Calculated properties

compound & symmetry & system & theory & remark & result & measured \\
\hline
orthorhombic Cd1 Mg1 O4 Zn2 & Amm2, #38 & - & r²SCAN0+D4 & - & theoretical band gap 3.20 eV & - \\
orthorhombic Mg1 O2 Zn1(100) surface & Pmn21, #31 & 8.3 Å film & rigid-ion Morse (force field) & - & surface energy 1.27 J m-2 & - \\
monoclinic Mo1 Nb1 O8 V1 & Cm, #8 & fluorine replacing oxygen (site 5 of 8), 6.25% F & r²SCAN & - & relative change in volume per atom 0.425 % & - \\
CoFe & Cmme & (010) surface, 7.9 Å film & PW91 & - & density of states N(E) averaged over approximately E_F ± 0.2 eV 1.102 states/eV per atom; spin polarization ratio near the Fermi energy -63.48 %; maximum atom-resolved spin moment 2.691 Bohr magnetons & - \\
monoclinic Bi2 Ni3 Sn2(001) surface & C2/m, #12 & 15.7 Å film & vdW-DF & - & work function φ 3.91 eV & - \\
orthorhombic B2 C4 Li1 & Cmmm, #65 & neutral carbon on the boron site, 28-atom cell, from the pure elements & SCAN & doubtful: it includes the strain energy of another functional's geometry & defect formation energy -1.32 eV & - \\
monoclinic Al2 As3 In2 Sb1 & Pm, #6 & - & PBEsol & - & V/N 26.7 Å3/atom & - \\
tetragonal Eu2 S1 Te1(110) surface & P4/mmm, #123 & 6.2 Å film & LDA & - & density of states N(E) averaged over approximately E_F ± 0.2 eV 0.530 states/eV per atom; spin polarization ratio near the Fermi energy 89.50 %; maximum atom-resolved spin moment 6.855 Bohr magnetons & - \\
ilmenite-type MgGeO3 & R-3 & (11-20) surface, 4.9 Å film & PBE & doubtful: it includes the strain energy of another functional's geometry & surface energy 1.12 J m-2 & - \\
Sc2AlGaN4 & Cm & - & WC & - & directional harmonic mean hole mass ⟨1/m_h*⟩⁻¹ 0.426 mₑ & - \\
monoclinic Al5 As6 Ga2 P1 & Cm, #8 & - & optB88-vdW & - & electron effective mass 0.09 mₑ & - \\
monoclinic Ag1 Cu1 I2 & P21/m, #11 & nanosheet, 1 layer & revPBE+D3 & - & ionization potential (IP) 4.88 eV & - \\
Ca6Ag6SbAsP4 & P-6 & - & r²SCAN & - & V/N 21.0 Å3/atom & - \\
monoclinic Ge4 Hf1 O16 Si2 Sn1 & Cm, #8 & - & r²SCAN+rVV10 & doubtful: it includes the strain energy of another functional's geometry & E_form -2.38 eV per atom & - \\
ZrP2 & Pnma & (010) surface, 7.0 Å film & r²SCAN+rVV10 & doubtful & density of states N(E) averaged over approximately E_F ± 0.2 eV 0.190 states/eV per atom & - \\
hexagonal Ga1 In1 Sc2 Zr2 & P-6m2, #187 & - & PBEsol & doubtful: it includes the strain energy of another functional's geometry & ΔE_mix vs. P-6m2 Sc4InGa and P-6m2 Zr4InGa 89.76 meV per atom & - \\
trigonal Ge3 Si2 Sn1 & P3m1, #156 & - & PBEsol & - & V/N 23.8 Å3/atom & - \\
rhombohedral Au1 P2 Tl1 & R3m, #160 & neutral gold monovacancy, 28-atom cell & r²SCAN+rVV10 & - & density of states N(E) averaged over approximately E_F ± 0.4 eV 0.428 states/eV per atom & - \\
monoclinic Bi4 Ge1 Sn1 Te8 & Cm, #8 & - & PBEsol+D3(BJ) & doubtful: the gap is so narrow that the bands may be inverted & directional harmonic mean hole mass ⟨1/m_h*⟩⁻¹ 0.144 mₑ & - \\
Sn4S7Se & Pm & neutral S vacancy (site 6 of 7), 24-atom cell & PBE+D3(BJ) & - & mean radial displacement of the defect's first coordination shell (positive outward) 0.008 Å; maximum host-atom displacement Δr_max 0.682 Å & - \\
hexagonal Ag1 O2 Rh1(10-10) surface & P63/mmc, #194 & 10.6 Å film & PBEsol & - & average nearest-neighbor distance 2.025 Å; slab thickness between the outermost nuclei 9.526 Å; smallest interatomic separation 1.972 Å & - \\
hexagonal Au1 Ga1 Mg1 & P-62m, #189 & - & PBEsol & - & lattice parameter a 7.385 Å; c-axis length 3.317 Å & a = 7.368, c = 3.374 Å (296 K, X-ray diffraction) \\
monoclinic Li1 Na1 Sb2 Se4(010) surface & Cm, #8 & 8.6 Å film & LDA & - & E_vac − E_CBM 4.70 eV & - \\
tetragonal Hg5 S4 Se1(100) surface & I-4m2, #119 & 6.3 Å film & PBEsol & - & average nearest-neighbor distance 2.505 Å; slab thickness between the outermost nuclei 4.703 Å; smallest interatomic separation 2.465 Å & - \\
orthorhombic N4 Nb1 Ti2 V1 & Pmmm, #47 & - & r²SCAN & - & E_form -1.56 eV per atom & - \\
rhombohedral Al1 In1 O3 & R32, #155 & lead replacing indium, 1 in 8 & r²SCAN+rVV10 & doubtful: it includes the strain energy of another functional's geometry & substitutional energy 3.21 eV & - \\
ZnO & F-43m & (110) surface, 6.5 Å film & PBE & - & ionization potential (IP) 6.00 eV & ZnO (P63mc): ionisation energy 7.4 eV \\
hexagonal Al1 Se1 & P-6m2, #187 & phosphorus replacing selenium (site 2 of 2), 1 in 16 & rev-vdW-DF2 & - & substitutional energy 1.52 eV & - \\
cubic C3 N1 Ti4 & Pm-3m, #221 & - & PET-OMAD-S (machine-learned potential) & - & K_0 262 GPa & - \\
rhombohedral Cr1 Cu2 S8 Ti3 & R-3m, #166 & - & SevenNet-0 (machine-learned potential) & - & modulus of rigidity (Hill average) 31.42 GPa; Young's modulus E in the Hill approximation 84.47 GPa; maximum zone-centre vibrational frequency of the computational cell 390.3 cm-1; ΔE_mix vs. Fd-3m CuTi2S4 and Fd-3m CuCr2S4 -4.540 meV per atom & - \\
LiNbO3-type ScFeO3 & R3c, #161 & - & PBE & - & lattice parameter a 5.222 Å; c-axis length 14.06 Å & a = 5.197, c = 13.936 Å (powder) \\
ZnTe & F-43m & neutral Zn vacancy, 32-atom cell, Te-rich & MACE-MPA-0 (machine-learned potential) & - & defect formation energy 0.67 eV & - \\